{"compound": "W2InSi3", "space_group": "P4mm", "method": "DFT-HSE06", "calculated band-gap energy [eV]": 0.00}
{"compound": "kotulskite (PdTe)", "system": "-0.5% biaxial strain in the (0001) plane", "method": "DFT-HSE06", "calculated band-gap energy [eV]": 0.00, "experimental value": "unstrained PdTe (P63/mmc): band gap 0 eV (a metal, no gap)"}
{"compound": "L12 Pt3In", "space_group": "Pm-3m", "system": "-0.8% biaxial strain in the (111) plane", "method": "DFT-HSE06", "calculated band-gap energy [eV]": 0.00, "experimental value": "unstrained Pt3In (Cu3Au type, Pm-3m): band gap 0 eV (a metal, no gap)"}
{"compound": "Si6CSn2Ge3", "space_group": "C2", "system": "+1.6% biaxial strain in the (001) plane, other dimensions held", "method": "DFT-HSE06", "calculated band-gap energy [eV]": 0.46}